DFT results

Task: estimate the PBE result for FeNi2O4 in Fd-3m (-0.8% biaxial strain in the (001) plane) (remark: doubtful).
Answer: density of states within about 0.4 eV of the Fermi energy 0.810 states/eV per atom, strain energy per atom 0.460 meV/atom and mean in-plane stress σ∥ (positive = tensile) -1.060 GPa

As measured, unstrained WO3 (P21/c) has a smallest direct gap of 3.5 eV (direct optical gap, photoelectrochemical).
Q: What does PBEsol give for tungsten(VI) oxide in Pm-3m, cubic (+0.75% (001) biaxial strain)?
A: The calculated minimum vertical band gap is 1.622 eV.

Q: What does PET-MAD-S 1.6 (machine-learned potential) give for GeScGaS4 in I-4m2, tetragonal?
A: The volume is 19.5 Å^3/atom.

Task: estimate the HSE06@PBE result for Zn5Se2Te3 in Cm.
Answer: calculated minimum vertical band gap 1.926 eV

Q: What does r2SCAN give for Fe2CoPd in P4/mmm (-1.5% biaxial strain in the (001) plane)?
A: The density of states within about 0.2 eV of the Fermi energy is 0.405 states/eV per atom, the mean Fermi speed is 5.307 10⁵ m/s, the DOS spin polarization near EF is -41.39 % and the maximum atom-resolved spin moment is 3.161 μB.

Q: What does PET-OMat-S (machine-learned potential) give for BaMnSb2 in I4/mmm (+0.5% biaxial strain in the (001) plane)?
A: The strain energy per atom is 0.209 meV/atom and the mean in-plane stress σ∥ (positive = tensile) is 0.220 GPa.

Q: What does revTPSS give for lithium bismuthate in R-3, rhombohedral?
A: The E_form is -1.24 eV/atom.

Task: estimate the PBE result for NaBiTe2 in P4/mmm.
Answer: mean Fermi speed 3.371 10⁵ m/s

Q: What does r2SCAN give for OsPAs in Pmn21, orthorhombic?
A: The electron effective mass m* is 0.77 m0.

Task: estimate the HSE06@PBE result for In2SeS in R3m, rhombohedral (P = 2 GPa).
Answer: calculated minimum vertical band gap 1.040 eV

Q: What does optB88-vdW give for InPO3 in R3m, rhombohedral (under uniaxial strain of +1.5% in the [11-20] direction, other dimensions fixed)?
A: The calculated minimum vertical band gap is 0.985 eV.

In the lab, Al2O3 (C2/m) shows a volume of 9.37 Å³/atom (diffraction).
Q: What does PBE give for θ-Al2O3 in C2/m?
A: The volume is 9.7 Å^3/atom.

Task: estimate the PBEsol result for TiCo in P-6m2.
Answer: volume 12.9 Å^3/atom

Task: estimate the PBEsol result for Al3GaP4 in Cm, monoclinic (uniaxially strained by +2.4% along [010]).
Answer: distance from aluminum to the furthest atom in its first coordination sphere 2.382 angstrom and mean strain normal to the load axis -0.618 %

In experiments on unstrained FeCo (CuZn type, Pm-3m), the ordered moment is 3 μB (for Fe, ordered state).
Task: estimate the LDA result for FeCo in Pm-3m (on the lattice of TiCo).
Answer: maximum atom-resolved spin moment 2.759 μB

In experiments on unstrained LaIrSi3 (I4mm), the volume is 17.99 Å³/atom (diffraction).
Task: estimate the optB88-vdW result for LaIrSi3 in I4mm, tetragonal (-2% (001) biaxial strain).
Answer: volume 18.1 Å^3/atom